ZrSrAs (I4/mmm) by r2SCAN+rVV10 => formation energy -1.0 eV/atom
SrGe2S5 (Fd-3m) by r2SCAN+rVV10 => magnetic moment 0.0 μB/atom
Cu4SI2 (C2) by r2SCAN with spin-orbit coupling => Rashba coefficient of the conduction edge in r2SCAN 0.21 eV Å, share of the conduction edge's spins on one axis in r2SCAN 70 %, overall share of the conduction edge's spins on one axis in r2SCAN 70 %, valley splitting of the valence edge in r2SCAN 0.000 meV
Y2Se3 (Cmcm) by r2SCAN+D4 => formation energy -2.2 eV/atom
PdSrN (P4_2/mmc) by anisotropic Eliashberg theory in PBEsol => superconducting temperature by anisotropic Eliashberg theory 0.0 K
Lu5Hg2N5 (I4/mmm) by r2SCAN+rVV10 => magnetic moment 0.0 μB/atom
InPd5Ge (P4/mmm), wavelength: 1550, thickness: 10 by r2SCAN, from the optical spectrum => plasma energy of the free electrons 5.30 eV
PtLi2H6 (Fm-3m) by r2SCANh => calculated band gap 4.0 eV
GaRaSiH (P6_3mc) by DFT (r2SCAN) => highest vibration at Γ, without the longitudinal shift 1336 cm⁻¹, share of the strongest infrared line in the strength of all 44 %, strength of the strongest infrared line 3752 km/mol per formula unit, strength per volume of all the infrared lines 96.46 km/mol per Å³
Cr6InTl3Rb2O24 (P-3) by r2SCAN+rVV10 => density 4.78 g/cm³, energy above competing phases 7 meV/atom, cohesive energy 4.57 eV/atom
ZnICl (P4_2/nmc), temperature: 300, bands: hse06, carriers: holes, doping: 19 by phonons at Γ and the response to a field (r2SCAN+rVV10) => static permittivity, as AMSET was given it 5.5, polar phonon's effective energy 22 meV
Li9NS3 (Pm-3m) by DFT (r2SCAN) => magnetic moment 0.0 μB/atom
HfLiKSe3 (Cmcm) by hybrid DFT (HSE06) => calculated least direct gap 2.00 eV
SnBa4S4F4 (I-42m) by hybrid DFT (HSE06) => calculated least direct gap 3.79 eV
Rh2ZrMg (Fm-3m) by DFT (r2SCAN) => volume 16 Å³/atom
Ru7Ti5Sb3 (R3m) by DFT (r2SCAN) => density 9.20 g/cm³, states at Fermi level 0.528 per eV per atom
NbNiTe5 (Cmcm) by r2SCAN+rVV10 => formation energy -0.4 eV/atom
Ta3KS6 (P-62m) by r2SCAN+rVV10 => volume 23 Å³/atom
Cd2RuH6 (R-3) by r2SCAN+rVV10 => formation energy 0.0 eV/atom
Na2Sr2Ti4VSi2O20P (C2) by r2SCAN, of the electrons alone, at long wavelengths => refractive index 2.022, birefringence 0.268
MoTc2B4C (P3m1) by time-dependent LDA => main peak of electron energy loss by TDDFT 27.1 eV
defect chalcopyrite Al2HgTe4 by HSE06 with spin-orbit coupling => excess of the least direct gap over the band gap by HSE06 with spin-orbit coupling 0.00 eV, narrowing of HSE06's band gap by spin-orbit coupling 0.30 eV
In2Pb2IBr5 (P1) by DFT (r2SCAN) => hole mass in the heaviest direction 2.60 mₑ, holes' distance to the next band at their edge 0.46 eV, mean mass of the heavier carrier 0.91 mₑ, ratio of the heavier carrier's mean mass to the lighter one's 1.34
ZrSeS (F-43m) by DFT (r2SCAN) => calculated least direct gap 0.51 eV
Ir2H (P-31m) by DFT (r2SCAN) => formation energy 0.4 eV/atom
HgBiCsSe3 (Cmcm), gap: own, wavelength: 2000, thickness: 500 by r2SCAN+rVV10 with independent particles and r2SCAN+rVV10's gap, where absorption reaches 1 per μm (remark: by direct transitions alone, 0.16 eV above the indirect gap) => photon energy at which absorption reaches 1 per μm 1.57 eV
Pd7Ca4Ge6 (Im-3m) by PBEsol, quasi-harmonic to first order => mean linear thermal expansion at 300 K by PBEsol 17.5 10⁻⁶/K, mean linear thermal expansion from 300 to 1000 K by PBEsol 18.2 10⁻⁶/K, mean Grüneisen parameter at 300 K by PBEsol 2.09, thermal pressure coefficient at 300 K by PBEsol 4.67 MPa/K
Al2Rh2Ba (I4/mmm), wavelength: 633, thickness: 10 by DFT-PBEsol => least plasma energy over polarisations 4.36 eV, reflectance at 633 nm 56 %, plasmonic quality −ε1/ε2 at 633 nm 0.11, lightness L* 80, redness a* 2, yellowness b* -3
La2NI2Br (Ibam), temperature: 300 by Boltzmann equation in PET-MAD, on a structure that the potential relaxed and DFT didn't => share of the lattice thermal conductivity that is tunnelling between modes at 300 K by the Boltzmann equation in a learned potential 17 %, share of the heat-carrying phonons' scattering that is by four-phonon collisions at 300 K by the Boltzmann equation in a learned potential 8 %, free path beyond which half of the heat is carried at 300 K by the Boltzmann equation in a learned potential 3.1 nm
CsBiS2O8 (P-3) by the Bethe-Salpeter equation (on r2SCAN's bands) => binding energy of the lowest singlet exciton by the Bethe-Salpeter equation 1.508 eV, height of the first bright exciton above the lowest singlet 0.000 meV, total oscillator strength of the first bright exciton 4.69 per nm³, height of the lowest singlet exciton above the lowest triplet 580.7 meV
AgP2 (P21/c) by hybrid DFT (HSE06) => volume 20 Å³/atom [lab value: volume 18.76 Å³/atom (diffraction)]
LaSi2 (P6/mmm) by anisotropic Eliashberg theory in r2SCAN => superconducting temperature by anisotropic Eliashberg theory in r2SCAN 12.9 K [lab value: LaSi2 (C_c): superconducting temperature 2.3 K]